Co₃S₄ (cobalt(II,III) sulfide) (space group Fd-3m); GGA-PBE; atomic volume 14.3 Å³ per atom [experiment: volume = 14.84 Å³/atom (diffraction)]
CrBC (space group P-6m2); DFT-LDA; formation enthalpy 0.17 eV/atom